DFT results

crystal & symmetry & case & expt. & functional & remark & result \\
\hline
In$_2$V$_2$C & P6$_3$/mmc & - & - & PET-OMat-S (machine-learned potential) & - & G$_{VRH}$ 64.03 GPa; Young's modulus (Voigt–Reuss–Hill average) 160.6 GPa; elastic stiffness coefficient c$_{11}$ 195.6 GPa; elastic stiffness coefficient c$_{12}$ 49.57 GPa; elastic stiffness coefficient c$_{13}$ 62.20 GPa; elastic stiffness coefficient c$_{33}$ 246.7 GPa \\
VLi$_3$Te$_4$ & P$\bar{4}$3m & - & - & HSE & - & formation enthalpy -0.73 eV atom⁻¹ \\
SrPb2Te3 & P-3m1 & on the lattice of SrSn2Te3 & - & r²SCAN & - & m$_e$* 0.20 m_0 \\
Co$_2$Ta & Fd$\bar{3}$m & - & - & DFT-LDA & - & D(E) averaged from about 0.2 eV below to about 0.2 eV above E$_F$ 1.490 states/eV per atom; degree of spin polarisation around E$_F$ -2.52 %; max. atomic spin moment m$_s$ 0.066 μB \\
MgSr$_4$S$_5$ & I4/mmm & - & - & PET-OMat-S (machine-learned potential) & - & formation enthalpy -1.94 eV atom⁻¹ \\
2H-GaP & - & - & GaP (P63mc): band gap 2.19 eV (nanostructure, film, 10 K, photoluminescence excitation) & DFT-LDA & - & computed energy band gap 1.18 eV \\
W$_7$Nb & P4/mmm & 12 GPa & - & SevenNet-0 (machine-learned potential) & - & average volume per atom 15.8 Å3/atom \\
SiTe & Cmc2$_1$ & initialized in the P21 phase & - & r²SCAN+rVV10 & - & theoretical density 4.499 g/cm^3; average distance from each atom to its closest neighbor 2.454 Å; a-axis length 3.842 Å; b lattice parameter 14.71 Å; lattice parameter c 4.066 Å; smallest separation between any silicon atom and another atom 2.368 Å \\
SnSiTe$_3$ & P$\bar{3}$1m & +1.5% equibiaxial strain in (0001) & - & HSE & - & computed energy band gap 0.00 eV \\
HgPd$_2$MgSr & I$\bar{4}$m2 & - & - & r²SCAN & - & average volume per atom 22.3 Å3/atom \\
CaMn2P2 & I4/mmm & -1% biaxial strain in the (001) plane & - & HSE & - & magnetic moment per atom 0.73 μB per atom \\
Gd$_2$B$_3$C$_2$ & Cmmm & uniaxially strained by -0.75% along [001] & - & HSEsol & - & magnetic moment per atom 2.06 μB per atom \\
AlCr$_4$Mo & F$\bar{4}$3m & uniaxially strained by -0.75% along [110] & - & PBEsol+DMFT & - & largest long-lived d-shell local moment in the paramagnetic state 0.163 μB; largest equal-time local magnetic moment of any d shell 1.937 μB; quasiparticle mass enhancement factor m*/m$_b$ 1.223 \\
CdCa$_2$Te$_3$ & Immm & same cell size and shape as Ca$_2$MgTe$_3$ & - & HSE & - & computed lowest direct bandgap 2.100 eV; harmonic average of the effective mass of holes over crystal directions 0.371 m_0 \\
La3AgO6 & P2/m & - & - & PBEsol0 & - & computed lowest direct bandgap 3.282 eV \\
NbTa$_2$TiS$_8$ & P2/m & +3.6% [100]/[001] shear strain & - & optB88-vdW & - & D(E) averaged from about 0.4 eV below to about 0.4 eV above E$_F$ 0.496 states/eV per atom \\
HgCo$_2$RhSc$_4$ & R$\bar{3}$m & +2.4% equibiaxial strain in (0001), other strain components zero & - & HSE12 & - & computed energy band gap 0.00 eV \\
Cd$_4$BeS$_5$ & I$\bar{4}$ & +0.75% equibiaxial strain in (001) & - & r²SCAN & - & average volume per atom 22.8 Å3/atom \\
PbGe$_2$Cl$_6$ & C2/m & [100] axis strained by -3%, remaining dimensions unchanged & - & PBE0 & - & computed lowest direct bandgap 4.432 eV \\
VMn$_3$Ag$_3$S$_8$ & R$\bar{3}$m & - & - & r²SCAN & - & D(E) averaged from about 0.4 eV below to about 0.4 eV above E$_F$ 0.331 states/eV per atom; degree of spin polarisation around E$_F$ 98.98 %; elastic stiffness coefficient c$_{11}$ 113.0 GPa; elastic stiffness coefficient c$_{12}$ 59.09 GPa; elastic stiffness coefficient c$_{13}$ 54.17 GPa; elastic stiffness coefficient c$_{33}$ 93.21 GPa \\
IrHf$_5$ & C2/m & - & - & rev-vdW-DF2 & doubtful: it includes the strain energy of another functional's geometry & formation enthalpy -0.31 eV atom⁻¹ \\
AlIn$_4$P$_3$SbAs & Cc & P1 ordering, 100% unlike pairs & - & HSE & - & theoretical density 4.829 g/cm^3; average distance from each atom to its closest neighbor 2.531 Å; a-axis length 7.318 Å; b lattice parameter 21.16 Å; lattice parameter c 7.318 Å; lattice parameter β (conventional cell) 109.7 deg \\
LiAg2TaSe4 & I-4 & -4.5% uniaxial strain along [100], other dimensions held & - & SCAN0 & - & computed energy band gap 2.88 eV \\
KRbCl$_2$F$_{12}$ & R$\bar{3}$ & +2% equibiaxial strain in (11$\bar{2}$0) & - & GGA-PBEsol & doubtful: two programs disagree under PBEsol & m$_e$* 5.36 m_0 \\